Crystal  Symmetry  System  Theory  Remark  Result  experiment
orthorhombic NiGe  -  (100) facet, d_slab = 5.3 Å  PBE  doubtful  mean density of states in a window of roughly ±0.2 eV centred on EF 0.656 states/eV per atom  -
Sn2TeSSe2  P2/m  sheet, 2 layers  HSE06  -  calculated band gap 0.00 eV  -
trigonal ordered Hg₀.₅Zn₀.₅S  P3m1  (112̄0) facet, d_slab = 7.9 Å  PBEsol  -  ⟨dNN⟩ 2.330 Å; z_max − z_min of the slab's atomic positions 6.598 Å; smallest interatomic separation 2.248 Å  -
tetragonal GaAl₂As₃  I4̄m2  (100) facet, d_slab = 4.1 Å  PBE  -  ⟨dNN⟩ 2.423 Å; z_max − z_min of the slab's atomic positions 2.922 Å; smallest interatomic separation 2.414 Å  -
orthorhombic InI  Cmcm  two-dimensional structure, 1L  PBEsol  -  electron affinity (EA) 2.74 eV  -
ordered Mg₀.₇₅Cd₀.₂₅I₂  -  two-dimensional structure  revTPSS  doubtful: it includes the strain energy of another functional's geometry  mixing energy relative to isostructural CdI₂ and MgI₂ sheets 1.725 meV atom⁻¹  -
Sb2Te3  -  sheet  LDA  -  electron affinity (EA) 4.43 eV  -
monoclinic AgAl₆  C2/m  Cu at the Ag position (CuAg), 1 of 4 replaced  LDA  doubtful: it includes the strain energy of another functional's geometry  energy of substitution -0.05 eV  -
AgSe  F-43m  -  PBE  -  mean density of states in a window of roughly ±0.2 eV centred on EF 0.942 states/eV per atom; mean magnitude of the group velocity on the Fermi surface 4.790 10⁵ m/s  -
W2Te3S  -  sheet  PBEsol  -  calculated band gap 1.22 eV  -
TaGe2Sb  R3m  (11-20) surface, 7.3 Å film  PW91  -  mean density of states in a window of roughly ±0.2 eV centred on EF 0.429 states/eV per atom  -
rhombohedral ScInGa₂O₆  R3  -  PBEsol  -  enthalpy of mixing ΔH_mix from the R3 end members ScIn₃O₆ and ScGa₃O₆ 7.703 meV atom⁻¹  -
rhombohedral PbCdTe₂  R3̄m  neutral missing Pb atom (VPb), 28-atom cell, chemical potentials of the pure elements  PBEsol  -  energy of formation 1.42 eV  -
TaNbP2O10  P4mm  -  r²SCAN  -  formation energy from the elements -2.74 eV per atom  -
cubic FeCo₂Si  Fm3̄m  -  PBEsol  -  mean density of states in a window of roughly ±0.4 eV centred on EF 0.792 states/eV per atom; spin polarization ratio near the Fermi energy -48.70 %; maximum local spin moment 2.696 Bohr magnetons  ordered moment = 2.6 μB (L2_1 full Heusler, for Fe, 300 K, XMCD at L2)
tetragonal LiBeAs  P4/nmm  (100) facet, d_slab = 5.6 Å  r²SCAN+D3(BJ)  -  VBM depth below vacuum 4.43 eV  -
hexagonal BAs  P6₃/mmc  two-dimensional structure, layer count 2  LDA (VWN)  -  calculated lowest direct band-gap energy E_dir 0.304 eV  bulk BAs (zinc blende, F-43m): smallest direct gap = 4.12 eV (300 K, spectroscopic ellipsometry)
monoclinic NaOH  -  (010) facet, d_slab = 5.1 Å  r²SCAN  -  z_max − z_min of the slab's atomic positions 4.559 Å; smallest interatomic separation 0.964 Å  -
rhombohedral Cs₄CdAsP  R3m  (112̄0) facet, d_slab = 15.5 Å  PBEsol  -  electron affinity (EA) 1.97 eV  -
rhombohedral Ti₃Hf₂C₂N₃  R3m  neutral missing Ti atom (VTi) (site 3 of 3), 40 atoms/cell  PBE  -  mean outward NN displacement Δr around the defect 0.092 Å; maximum host-atom displacement Δr_max 0.124 Å  -
trigonal ordered Mg₀.₅Zn₀.₅Se  P3m1  (112̄0) facet, d_slab = 10.4 Å  r²SCAN+D4  -  electron affinity (EA) 3.36 eV  -
orthorhombic ZrScBC₂  Cmcm  -  LDA  -  mean density of states in a window of roughly ±0.4 eV centred on EF 0.234 states/eV per atom  -
trigonal ordered Al₀.₅In₀.₅CuO₂  P3̄m1  (112̄0) facet, d_slab = 7.8 Å  PBE  -  calculated band gap 0.30 eV  -
fcc Cu  -  (001) facet, d_slab = 5.4 Å  PBEsol  -  surface energy γ 1.79 J m-2  Cu (Fm-3m): mean surface energy = 1.65 J/m² (solid-vapour)
monoclinic ZrSiO₄  P2  -  PBEsol  -  formation energy from the elements -3.01 eV per atom  ZrSiO4 (phase not stated): formation enthalpy = -2023.8 kJ/mol (298 K)
SiSeS  -  sheet  r²SCAN  -  formation energy from the elements -0.63 eV per atom  -
trigonal ReSSe  P3̄m1  two-dimensional structure, layer count 3  PBE+D3(BJ)  -  energy of cleavage 0.68 J m-2  -
monoclinic ordered BeZn₂Te₀.₅SSe₁.₅  Cm  -  PBE  -  electron band mass 0.17 mₑ  -
GeSb₂S₄  -  neutral missing Ge atom (VGe) in a sheet, 28-atom cell, chemical potentials of the pure elements  LDA  doubtful: it includes the strain energy of another functional's geometry  energy of formation 1.34 eV  -
BiInSe3  C2/m  sheet, 2 layers  PBE+D3(BJ)  -  calculated lowest direct band-gap energy E_dir 0.542 eV  -
tetragonal Ba₂SnPbO₆  I4/m  (100) facet, d_slab = 5.9 Å  PBE0@PBE  doubtful: differences from other cells or methods may come from unequal k-meshes, smearings or other settings  calculated lowest direct band-gap energy E_dir 3.321 eV  -
ZrPdSn  F-43m  -  HSE06  -  calculated max. energy gap near EF 0.669 eV; calculated electronic gap between occupied and empty levels 0.669 eV  -